DFT results

## ordered CdS$_{0.4}$Te$_{0.6}$ (100) [Imm2, No. 44], 4.4 Å film
HISS results
calculated direct gap E$_g$,dir: 3.215 eV

## AlHPRb (11$\bar{2}$0) [P6$_3$mc, No. 186], 9.9 Å film
LDA results
calculated direct gap E$_g$,dir: 1.520 eV

## YBiV2O8 [I-4m2]
HSE06 results
calculated direct gap E$_g$,dir: 4.511 eV
measured: Bi0.5Y0.5VO4 (alloy, I41/amd): band gap = 2.7 eV (diffuse reflectance onset)

## AgF (10$\bar{1}$0) [P6$_3$/mmc, No. 194], 13.2 Å film
HSE12 results
remark: doubtful
calculated direct gap E$_g$,dir: 1.819 eV
measured: bulk AgF (Fm-3m): smallest direct gap = 4.63 eV (single crystal, direct transition at zone centre)